crystal; symmetry; system; theory; remark; result; observed
Ag; -; shear strain of +1.5% between the [110] and [001] directions; PBEsol; -; "electron-phonon coupling constant λ 0.122; electrons' mean free path at 300 K 52.60 nm"; unstrained Ag (Fm-3m): electron–phonon coupling constant = 0.1 (point-contact (transport-like) lambda, free-electron model, point-contact spectroscopy)
rock-salt ZrN; Fm-3m; at 4 GPa; PBEsol; -; "electron-phonon coupling constant λ 0.670; electrons' mean free path at 300 K 6.434 nm"; ZrN (Fm-3m) at ambient pressure: electron–phonon coupling constant = 0.6266 (by McMillan's formula)
Cu; -; at p = 1.5 GPa; r2SCAN; -; "electron-phonon coupling constant λ 0.123; electrons' mean free path at 300 K 40.66 nm"; Cu (Fm-3m) at ambient pressure: electron–phonon coupling constant = 0.08 (femtosecond pump-probe reflectivity)
AuCu3-type In3Y; -; -; r2SCAN; -; "electron-phonon coupling constant λ 0.496; electrons' mean free path at 300 K 9.440 nm"; -
fluorite-type Ga2Pt; Fm-3m; -; r2SCAN; -; "electron-phonon coupling constant λ 0.684; electrons' mean free path at 300 K 8.040 nm"; -
Pt; -; -; r2SCAN; -; "electron-phonon coupling constant λ 0.704; electrons' mean free path at 300 K 5.012 nm"; electron–phonon coupling constant = 0.6 (empirical, from tunnelling, Tc and specific heat)
TiN; -; -; PBEsol; -; "electron-phonon coupling constant λ 0.671; electrons' mean free path at 300 K 4.358 nm"; -
A15 AuZr3; -; -; PBEsol; -; "electron-phonon coupling constant λ 0.725; electrons' mean free path at 300 K 3.027 nm"; -
LaTe; Fm-3m; using the InTe cell parameters; PBEsol; -; "electron-phonon coupling constant λ 0.370; electrons' mean free path at 300 K 7.928 nm"; -
B2 SiOs; -; -; r2SCAN; -; "electron-phonon coupling constant λ 0.172; electrons' mean free path at 300 K 39.76 nm"; -
Al; Fm-3m; -; PBEsol; doubtful; electron-phonon coupling constant λ 0.406; electron–phonon coupling constant = 0.4
cubic Laves phase Al2La; -; -; r2SCAN; -; "electron-phonon coupling constant λ 0.660; electrons' mean free path at 300 K 4.348 nm"; -
SrCd; Pm-3m; +3.38% shear strain between [001] and [110]; PBEsol; doubtful: the k-mesh, or the interpolation on it, may be too coarse; electron-phonon coupling constant λ 0.359; -
Li; Im-3m; -; r2SCAN; -; "electron-phonon coupling constant λ 0.432; electrons' mean free path at 300 K 12.95 nm"; Li (phase not stated): electron–phonon coupling constant = 0.4 (recommended thermodynamic lambda)
C15 V2Ta; -; at p = 6 GPa; r2SCAN; doubtful; "electron-phonon coupling constant λ 1.045; electrons' mean free path at 300 K 1.500 nm"; -
Mo; -; shear strain of +4.5% between the [110] and [001] directions; r2SCAN; -; "electron-phonon coupling constant λ 0.425; electrons' mean free path at 300 K 13.08 nm"; unstrained Mo (bcc, Im-3m): electron–phonon coupling constant = 0.41 (by McMillan's formula, from McMillan equation with mu* = 0.13)
D022 NbPd3; I4/mmm; +3.6% shear strain between [001] and [110]; PBEsol; -; "electron-phonon coupling constant λ 0.234; electrons' mean free path at 300 K 12.00 nm"; -
β-AlLi; Fd-3m; +2% [110] uniaxial strain, lateral dimensions fixed; PBEsol; -; "electron-phonon coupling constant λ 0.284; electrons' mean free path at 300 K 12.60 nm"; -
Ta3TiC4; Cmmm; -; PBEsol; -; "electron-phonon coupling constant λ 0.624; electrons' mean free path at 300 K 5.718 nm"; -
rhombohedral Sb; R-3m; +2% biaxial strain in the (10-10) plane, other dimensions held; PBEsol; doubtful; "electron-phonon coupling constant λ 0.155; electrons' mean free path at 300 K 29.32 nm"; -
B2 CuSc; -; -; r2SCAN; -; "electron-phonon coupling constant λ 0.444; electrons' mean free path at 300 K 4.532 nm"; -
rock-salt ScAs; Fm-3m; at 8 GPa; r2SCAN; -; "electron-phonon coupling constant λ 0.099; electrons' mean free path at 300 K 35.66 nm"; -
In2Au; Fm-3m; +1% [110] uniaxial strain; PBEsol; -; "electron-phonon coupling constant λ 0.391; electrons' mean free path at 300 K 15.36 nm"; -
BaSi; Cmcm; -; PBEsol; doubtful; "electron-phonon coupling constant λ 0.211; electrons' mean free path at 300 K 8.464 nm"; -